[r²SCAN] GaAu2Y3Mg3 (P-62m): average volume per atom = 22.7 Å3/atom
[GGA-PBEsol] MnO2 (I4/m) (remark: not the ground state): average volume per atom = 11.1 Å3/atom [measured: volume = 11.43 Å³/atom (diffraction)]
[r²SCAN] CrNb2TaN2 (P4/nmm): average volume per atom = 12.2 Å3/atom
[GGA-PBEsol] Sn2Tl3AlLa3 (Cm): average volume per atom = 28.4 Å3/atom
[PET-OMat-S (machine-learned potential)] AlCo2SiGe2 (P-4m2): average volume per atom = 14.5 Å3/atom
[GGA-PBEsol] IrMnMoSi (F-43m): average volume per atom = 13.1 Å3/atom
[GGA-PBEsol] Pb3Sn2Se4Te (R3m): average volume per atom = 28.5 Å3/atom
[GGA-PBEsol] Au3PdNi3La2 (Cm): average volume per atom = 17.4 Å3/atom
[PET-MAD-S 1.6 (machine-learned potential)] Pd2As3N (P21): average volume per atom = 16.4 Å3/atom
[DFT-LDA] ZnMgCa2N (P4/mmm): average volume per atom = 19.2 Å3/atom
[r²SCAN] MoTa3 (Pmma): average volume per atom = 17.3 Å3/atom
[PET-OMAD-S (machine-learned potential)] W4TiHf3As8 (Cm): average volume per atom = 17.3 Å3/atom
[r2SCAN+D3(BJ)] Ba2GeO2S2 (P21/m): average volume per atom = 22.1 Å3/atom
[GGA-PBEsol] SrTa2O6 (C2/m): average volume per atom = 14.6 Å3/atom [measured: SrTa2O6 (Pnma): volume = 13.12 Å³/atom (diffraction)]
[r²SCAN] Ba2CaGa2P4 (C2/m): average volume per atom = 25.1 Å3/atom
[HSE] Bi2SeO6 (Ccce): average volume per atom = 13.9 Å3/atom
[GGA-PBEsol] Mo4W3Nb4 (C2/m): average volume per atom = 16.1 Å3/atom
[MACE-MPA-0 (machine-learned potential)] WTa2C3 (I4/mmm): average volume per atom = 10.9 Å3/atom
[r²SCAN] ZnSe (zinc(II) selenide) (Pmmn): average volume per atom = 24.6 Å3/atom [measured: ZnSe (F-43m): volume = 22.76 Å³/atom (diffraction)]
[MACE-MPA-0 (machine-learned potential)] BiSnCu2Au2 (I4mm): average volume per atom = 19.9 Å3/atom
[rVV10] SnHf3Se8 (P2/m): average volume per atom = 26.3 Å3/atom
[MACE-MPA-0 (machine-learned potential)] BaPbIn4O8 (P2/m): average volume per atom = 17.0 Å3/atom
[GGA-PBEsol] RhIr2Fe (I-4m2): average volume per atom = 13.3 Å3/atom
[HSE] CdPb4Se2Te3 (Cm): average volume per atom = 31.1 Å3/atom
[r²SCAN] ReZnSr2O6 (I4/m): average volume per atom = 12.5 Å3/atom [measured: volume = 12.46 Å³/atom (diffraction)]
[GGA-PBEsol] GaZr3O (Cmcm): average volume per atom = 16.5 Å3/atom
[GGA-PBEsol] Al2GaMg2 (P2/m): average volume per atom = 18.5 Å3/atom
[HSE] Sc6GeTe5 (C2/m): average volume per atom = 24.6 Å3/atom
[GGA-PBEsol] AgNa4I5 (R-3m): average volume per atom = 31.4 Å3/atom
[r²SCAN] PtRuTa2 (I4/mmm): average volume per atom = 15.9 Å3/atom
[r²SCAN] PbNbTa7 (Imm2): average volume per atom = 18.7 Å3/atom
[DFT-LDA] rock-salt CdTe (Fm-3m): average volume per atom = 26.6 Å3/atom [measured: CdTe (F-43m): volume = 34.01 Å³/atom (diffraction)]